PBEsol run on rhombohedral KNbO3 (R3m), +0.5% uniaxial strain along [0001] (remark: without LO-TO splitting) finished: highest zone-center phonon frequency = 572 cm-1; vs expt.: unstrained KNbO3 (R3m): highest zone-centre phonon = 600 cm⁻¹ (A1(TO) frequency)